* PtSSe (space group P3m1, #156): rVV10 volume 20.3 Å³/atom
* chalcopyrite copper gallium diselenide (space group I4̄2d, #122), ε_[100] = -1.6%, uniaxial: DFT (PBEsol) volume 21.4 Å³/atom; vs experimental value: unstrained CuGaSe2 (I-42d): volume = 21.76 Å³/atom (293 K, diffraction)
* SrRhGe₃ (space group I4mm, #107), at 5 GPa: hybrid DFT (HSE06) volume 19.0 Å³/atom
* ordered In₀.₇₅Al₀.₂₅As (space group P4̄m2, #115): DFT (r2SCAN) volume 26.9 Å³/atom
* ordered Ge₀.₂₅Si₀.₇₅ (space group Pmmn, #59), -1.5% isotropic strain within the (001) plane: GFN1-xTB (tight binding) volume 22.2 Å³/atom
* Ca₂Au₃Ga (space group Cm, #8): BEEF-vdW volume 23.3 Å³/atom
* Mo₂Ru₄AgAl (space group R3̄m, #166), ε_[0001] = -1.2%, uniaxial: DFT (PBEsol) volume 14.2 Å³/atom
* GaAl₄PSb₄ (space group R3m, #160): hybrid DFT (HSE06) volume 27.4 Å³/atom
* Ta₅Mo (space group P4/mmm, #123): hybrid DFT (HSE06) volume 17.6 Å³/atom
* Ru2RhPt (space group P2/m): DFT (PBEsol) volume 13.8 Å³/atom
* Sn₇S₅SeTe (space group R3m, #160): DFT (r2SCAN) volume 25.9 Å³/atom
* Ag2O3 (space group Fdd2): SevenNet-0 (machine-learned potential) volume 13.7 Å³/atom; vs experimental value: volume = 12.36 Å³/atom (diffraction)
* wurtzite indium nitride (space group P6₃mc, #186), ε_[112̄0] = -2.4%, uniaxial: DFT (r2SCAN) volume 15.4 Å³/atom; vs experimental value: unstrained InN (P63mc): volume = 15.39 Å³/atom (diffraction)
* Mg₃CuO₄ (space group Pm3̄m, #221): SevenNet-l3i5 (machine-learned potential) volume 9.6 Å³/atom
* ZrPtGe (space group F4̄3m, #216), at 3 GPa: hybrid DFT (HSE06) volume 19.1 Å³/atom; vs experimental value: ZrPtGe (Pnma) at ambient pressure: volume = 16.91 Å³/atom (295 K, diffraction)
* ordered Sn₀.₄Ge₀.₂Si₀.₄ (space group R3̄m, #166), +0.8% isotropic strain within the (0001) plane: DFT (r2SCAN) volume 26.5 Å³/atom
* InGa3N3As (space group Cm): HISS volume 14.6 Å³/atom
* Mg4GeTe3S2 (space group Cm): DFT (r2SCAN) volume 23.8 Å³/atom
* ScGa₂AlN₄ (space group P4̄m2, #115), -2% isotropic strain within the (110) plane: MACE-MPA-0 (machine-learned potential) volume 11.8 Å³/atom
* AgAl₄Si (space group R3̄m, #166): DFT (r2SCAN) volume 18.2 Å³/atom
* Mg₂CdZn₃O₆ (space group P3m1, #156), -1.6% isotropic strain within the (101̄0) plane: MACE-MPA-0 (machine-learned potential) volume 10.4 Å³/atom
* Si₃C₂ (space group Cm, #8), -0.8% isotropic strain within the (001) plane: PET-OMAD-S (machine-learned potential) volume 11.7 Å³/atom
* Ti₂VC₂Si (space group P3m1, #156): r2SCAN+SOC volume 11.4 Å³/atom
* cesium hexafluoroaurate (space group R3̄m, #166): SCAN+rVV10 volume 17.4 Å³/atom
* Al2Ga3Sb2As3 (space group Cm): DFT (PBEsol) volume 25.0 Å³/atom
* Sr₂IrPtGe₆ (space group Amm2, #38): hybrid DFT (HSE06) volume 20.3 Å³/atom
* LaPtAsO (space group P4/nmm, #129): r2SCAN+rVV10 volume 18.5 Å³/atom
* MoPtAl₂ (space group P4/mmm, #123), -1% isotropic strain within the (001) plane: rSCAN volume 14.6 Å³/atom
* BaAg₂SnS₃Se (space group P1, #1): SOGGA volume 24.5 Å³/atom
* TiCu₂Al (space group Fm3̄m, #225), +0.8% isotropic strain within the (001) plane: HISS volume 13.5 Å³/atom; vs experimental value: unstrained TiCu2Al (Fm-3m): volume = 13.66 Å³/atom (diffraction)
* zinc-blende beryllium sulfide (space group F4̄3m, #216), -1.5% isotropic strain within the (111) plane: optPBE-vdW volume 14.3 Å³/atom
* Mo₂IrNi (space group Pmmm, #47): r2SCAN+rVV10 volume 13.8 Å³/atom